Computed values

crystal  symmetry  measured  theory  volume [Å³ per atom]
NaB$_3$O$_5$ (sodium triborate)  #14  volume = 11.12 Å³/atom (diffraction)  PBE+D3  11
CeS (cerium monosulfide)  #225  volume = 24.11 Å³/atom (diffraction)  r2SCAN+D3  24
wakefieldite (yttrium orthovanadate)  -  volume = 13.28 Å³/atom (diffraction)  B3LYP  14
SbAs (antimony arsenide)  #160  SbAs (R-3m): volume = 25.35 Å³/atom (diffraction)  PBE+D3  25
calomel (mercurous chloride)  -  volume = 27.35 Å³/atom (diffraction)  PET-OMat (a learned potential that was trained on PBE), at its own relaxed structure and not DFT's  31
chalcopyrite lithium indium telluride  #122  -  vdW-DF3-opt2  33
vacancy-ordered double perovskite cesium tellurium iodide  -  -  rev-vdW-DF2  44
fluorite-type LaH2  Fm-3m  volume = 15.17 Å³/atom (diffraction)  vdW-DF2  16